Simulation summary

- ZnAl5 [P-6m2, #187]: DFT (LDA) volume per atom 15.4 Å^3/atom
- V3HfC4 [Pm-3m, #221]: r2SCAN-L volume per atom 10.0 Å^3/atom
- CsK2I2Br [Immm, #71]: DFT-r2SCAN volume per atom 46.1 Å^3/atom
- niobium(IV) telluride [R3m, #160]: HSE06+D3(BJ) volume per atom 24.2 Å^3/atom [lab value: NbTe2 (C2/m): volume = 26.20 Å³/atom (diffraction)]
- ordered In0.125Ga0.5Al0.375P [R3m, #160]: DFT-r2SCAN volume per atom 21.0 Å^3/atom
- CdPb2Se3 [C2/m, #12]: DFT-r2SCAN volume per atom 27.3 Å^3/atom
- 2H-copper(I) aluminate: WC volume per atom 10.0 Å^3/atom [lab value: volume = 9.99 Å³/atom (diffraction)]
- PtMoHf2 [P4/mmm, #123]: DFT-r2SCAN volume per atom 18.0 Å^3/atom
- ZnBe2Se2Te [I-4m2, #119]: r2SCAN+SOC volume per atom 20.8 Å^3/atom
- Si4C3Ge [P-43m, #215], +3% (001) biaxial strain: MACE-MPA-0 (machine-learned potential) volume per atom 13.1 Å^3/atom
- IrTi2 [I4/mmm, #139]: HISS+SOC volume per atom 15.0 Å^3/atom
- ScBrI2 [Cm, #8]: r2SCAN+D3(BJ) volume per atom 42.8 Å^3/atom